Calculations on Zr2TaNbGe2 [Immm] with HSE06 hybrid DFT yield a formation energy of -0.8 eV per atom.

Calculations on hexagonal AuYP [P-6m2] with DFT (PBEsol) yield a formation energy of -1.0 eV per atom.

With HSE06 hybrid DFT, we obtain for monoclinic SnSi3 [Cm] (-1.5% biaxial strain in the (001) plane) a lattice constant a of 13.16 Å, a lattice constant b of 3.975 Å, a lattice constant c of 7.072 Å, a density of 3.691 g/cm³, a mean distance to the nearest neighbour of 2.398 Å and a shortest distance from Sn to its first shell of neighbours of 2.542 Å.

With DFT (PBEsol), we obtain for monoclinic Ga3Ca2Ge [Cm] a density of states within about 0.2 eV of the Fermi level of 0.391 states/eV per atom, a shear modulus (Hill average) of 31.14 GPa, a Young's modulus (Hill average) of 78.53 GPa, a Drude plasma energy (mean over directions) of 3.783 eV, a resistivity times mean free path, ρλ (mean over directions) of 19.54 10⁻¹⁶ Ω m² and a Poisson's ratio (Hill average) of 0.261.

With PBEsol on HSE06 bands + SOC, we obtain for InGaN2 [P3m1] (-3% uniaxial strain along [0001]) an electron mobility at 300 K (mean over directions) of 1572 cm²/(V s), an electron mobility at 300 K (along the stress) of 1516 cm²/(V s), an electron mobility at 300 K (across the stress, on average) of 1600 cm²/(V s), a hole mobility at 300 K (mean over directions) of 44.49 cm²/(V s), a hole mobility at 300 K (along the stress) of 31.49 cm²/(V s) and a hole mobility at 300 K (across the stress, on average) of 50.99 cm²/(V s).

Calculations on tetragonal Al2GaAs2Sb [I-4m2] with DFT-LDA (remark: doubtful) yield an electron effective mass of 0.08 electron masses.

Calculations on monoclinic Ba6Se3TeS2 [C2/m] (-2% biaxial strain in the (001) plane) with PBEsol+D3(BJ) yield a theoretical smallest direct gap of 1.627 eV.

With r2SCAN meta-GGA, we obtain for tetragonal RhTa [P4/mmm] (on the lattice of VRh) a lowest optical phonon at the zone centre (negative if imaginary) of 195.7 cm⁻¹.

Calculations on 1T-TiSe2 [P-3m1] (+1.2% uniaxial strain along [1-100]) with r2SCAN+D3(BJ) yield a density of states within about 0.2 eV of the Fermi level of 0.226 states/eV per atom, a mean Fermi velocity of 3.107 10⁵ m/s, an energy relative to the unstrained cell of 1.135 meV/atom and a uniaxial stress, positive in tension of 1.328 GPa.

With PET-OMat-S (machine-learned potential), we obtain for tetragonal MnK2H5 [P4/mmm] (remark: not the ground state) a volume of 16 Å³ per atom.

With WC, we obtain for BaSr3Mg2As2P2 [Cm] (remark: doubtful: it includes the strain energy of another functional's geometry) a formation energy of -1.1 eV per atom.

With r2SCAN+rVV10, we obtain for ZrFe4Au [F-43m] (-1% biaxial strain in the (001) plane) a density of states within about 0.2 eV of the Fermi level of 0.434 states/eV per atom, a spin polarisation near the Fermi level of -19.11 % and a largest spin moment on one atom of 2.636 μB.

With r2SCAN0, we obtain for orthorhombic B5N3PAs [Imm2] a theoretical band gap of 2.1 eV.

Calculations on HfNbPtS6 [P3m1] with r2SCAN meta-GGA yield a density of states within about 0.2 eV of the Fermi level of 0.263 states/eV per atom.

Calculations on MAX-phase AlTi2N (+2% uniaxial strain along [1-100]) with DFT-LDA yield a density of states within about 0.2 eV of the Fermi level of 0.454 states/eV per atom, an energy relative to the unstrained cell of 4.554 meV/atom and a uniaxial stress, positive in tension of 5.796 GPa.

With HSE06 hybrid DFT, we obtain for monoclinic Zn2CdSSe2 [Cm] a theoretical smallest direct gap of 2.125 eV.

With PBEsol+DMFT, we obtain for cubic RuTiK2C6 [Fm-3m] (on the lattice of K2TiRuO6) a theoretical band gap of 0.0 eV.

Calculations on monoclinic Ga5ScN6 [Cm] with DFT (PBEsol) yield a theoretical band gap of 2.2 eV.

Calculations on rhombohedral SnGe6Si [R3m] with PET-OMAD-S (machine-learned potential) yield a lowest optical phonon at the zone centre (negative if imaginary) of 42.96 cm⁻¹.

Calculations on trigonal RhSrO6I [P312] with BLYP yield an elastic constant C13 of 43.57 GPa, an elastic constant C33 of 90.70 GPa, an elastic constant C44 of 35.21 GPa, a Poisson's ratio (Hill average) of 0.283, a longitudinal speed of sound in a polycrystal of 5.164 km/s and a transverse speed of sound in a polycrystal of 2.839 km/s.

Calculations on monoclinic Cd3Ca2Se4Te [Cm] with SevenNet-l3i5 (machine-learned potential) yield a shear modulus (Hill average) of 21.71 GPa, a Young's modulus (Hill average) of 57.13 GPa, a highest zone-centre vibration of the computed cell of 180.4 cm⁻¹, a Poisson's ratio (Hill average) of 0.316, a longitudinal speed of sound in a polycrystal of 3.836 km/s and a transverse speed of sound in a polycrystal of 1.991 km/s.

With DFT-LDA, we obtain for TiNiAl4 [Amm2] a density of states within about 0.2 eV of the Fermi level of 0.539 states/eV per atom.

With DFT (PBEsol), we obtain for half-Heusler NbIrGe [F-43m] (+3% uniaxial strain along [111], other dimensions held) an energy relative to the unstrained cell of 15.09 meV/atom and a uniaxial stress, positive in tension of 9.294 GPa.

Calculations on rhombohedral Al3PdHf2 [R-3m] (on the lattice of Hf2NiAl3) with M06-SX yield a density of states within about 0.2 eV of the Fermi level of 0.412 states/eV per atom.

With AM05, we obtain for hexagonal SiSn [P63mc] a volume of 27 Å³ per atom.

With optB88-vdW, we obtain for orthorhombic SnTiGe2O8 [Imm2] (remark: doubtful: it includes the strain energy of another functional's geometry) a formation energy of -2.2 eV per atom.

Calculations on NaOsF6 [R-3m] with vdW-DF-C09 yield a formation energy of -2.2 eV per atom.

With r2SCAN+SOC, we obtain for hexagonal MoZrCN [P-6] a formation energy of -0.6 eV per atom.

With r2SCAN+D4+SOC, we obtain for GaB4As5 [Cm] an electron effective mass of 0.29 electron masses.

Calculations on orthorhombic Al2PAs [Pmc21] (at 4 GPa) with r2SCAN meta-GGA yield a longest distance from Al to its first shell of neighbours of 2.422 Å and a change in volume of -4.287 %.

With revPBE0, we obtain for rhombohedral HfSe2 (hafnium(IV) selenide) [R-3m] (at 0.5 GPa) a theoretical smallest direct gap of 2.932 eV. Experiment gives HfSe2 (1T, P-3m1) at ambient pressure a smallest direct gap of 2.02 eV (reflectivity).

With PBEsol+D3(BJ), we obtain for orthorhombic Ca2C3 [Pnnm] (remark: doubtful: it includes the strain energy of another functional's geometry) a formation energy of -0.1 eV per atom.